compound; symmetry; functional; average volume per atom [Å3/atom]; experiment
HfSn₅N₈; I4̄, #82; DFT-PBEsol; 15.0; -
HfPbCSn; P3m1, #156; SevenNet-0 (machine-learned potential); 22.5; -
4Hb-tantalum(IV) sulfide; P6₃/mmc, #194; DFT (LDA); 17.6; TaS2 (Fmm2): volume = 35.06 Å³/atom (diffraction)
Ca₂BiNbO₆; Pmm2, #25; MACE-MPA-0 (machine-learned potential); 17.3; -